First-principles data

MnKF3 in No. 123, fixed KFeF3 cell
functional: DFT (PBEsol)
total magnetic moment per atom: 0.00 μB/atom

Mg2ZnO3 in C2/m, -1% biaxial strain in the (001) plane
functional: rigid-ion Morse (force field)
strain energy: 2.081 meV per atom
avg. in-plane stress (+ = tension): -3.626 GPa

ZnCd2S3 in No. 156
functional: DFT (PBE)
computed smallest direct gap: 1.163 eV

L12 Fe3Pt in Pm-3m
functional: DFT (PBE)
total magnetic moment per atom: 2.06 μB/atom
measured: saturation moment per atom 2.24 μB (Cu3Au type, 0 K, ordered state)

VS2, 2D sheet
functional: LDA (VWN)
total magnetic moment per atom: 0.21 μB/atom

ordered Zn0.5Hg0.5Se in No. 115
functional: PET-OMAD-S (machine-learned potential)
V/N: 25.4 Å^3/atom

ordered Zr0.5Ti0.5Si2 in No. 22, biaxially strained by +0.8% in the (010) plane
functional: DFT (PBEsol)
V/N: 15.3 Å^3/atom

SnS2, 2D sheet
functional: PBE+D3
electron band mass: 0.36 m_0

Nb2TaN3 in No. 12, at 10 GPa
functional: LAK
average DOS within approximately ±0.4 eV of the Fermi level: 0.354 states/eV per atom

w-BN in P63mc
functional: HSE06@PBE
computed smallest direct gap: 9.989 eV
measured: BN (hexagonal (layered), P63/mmc): smallest direct gap 6.42 eV (film, 300 K, photocurrent excitation spectroscopy)

Ba2TiRuO6 in Fm-3m
functional: DFT (r2SCAN)
remark: doubtful: the cells may be in different spin or electronic states, so their differences needn't come from the stated change
average DOS within approximately ±0.2 eV of the Fermi level: 0.677 states/eV per atom

Ni3Ga2Sn2 in Cm
functional: MACE-MPA-0 (machine-learned potential)
GH: 38.22 GPa
aggregate Young's modulus Y (VRH): 101.1 GPa
νH: 0.323
longitudinal sound velocity vl (polycrystalline): 4.280 km/s
transverse elastic wave velocity in the polycrystal: 2.191 km/s
ΘD (elastic): 287.2 K

ordered Mo0.5W0.5S2, 2D sheet, +1.5% in-plane uniaxial strain perpendicular to the shortest lattice vector
functional: GFN1-xTB (tight binding)
electron band mass: 0.47 m_0

hexagonal Na3Sb in P63/mmc, +1.5% biaxial strain in the (0001) plane
functional: PET-OMAD-S (machine-learned potential)
remark: without LO-TO splitting
maximum zone-center phonon frequency (no LO-TO splitting): 196 cm^-1

Bi6SSe4Te4, 2D sheet
functional: PET-OMat-S+D3(BJ) (machine-learned potential)
heat of formation: -0.27 eV atom⁻¹

ordered In0.5Al0.5N in No. 156, biaxially strained by +1% in the (0001) plane
functional: SevenNet-0 (machine-learned potential)
V/N: 13.5 Å^3/atom

TlAg2PS4 in I-42m, on the lattice of KAg2PS4
functional: LAK
computed E_gap: 2.14 eV

CuSrOS in No. 47, fixed CaCuOS cell
functional: DFT (PBE)
⟨dNN⟩: 2.263 Å
⟨dNN⟩ (Sr site, 8-fold coordination): 2.822 Å

ZrPbO3 in No. 38, +1.12% [001]/[010] shear strain
functional: mBJ
computed smallest direct gap: 4.008 eV

Si5C3Ge2 in P3m1
functional: PET-MAD-S 1.6 (machine-learned potential)
remark: without LO-TO splitting
maximum zone-center phonon frequency (no LO-TO splitting): 843 cm^-1

Sn3Si5 in Cm, -3.6% uniaxial strain along [100]
functional: DFT (LDA)
largest Sn–ligand distance in the first coordination shell: 2.710 Å
mean lateral strain ε_lat: 0.812 %

ZrTe in No. 225
functional: DFT (r2SCAN)
remark: doubtful
Fermi velocity averaged over the Fermi surface: 6.361 10⁵ m/s

GeBi2Sb2I2 in R-3m
functional: rev-vdW-DF2
harmonic average of the effective mass of holes over crystal directions: 0.065 m_0

Au2Ag in No. 71, (001) in-plane biaxial strain of -4.5%, no out-of-plane cell relaxation
functional: TPSS
computed E_gap: 0.00 eV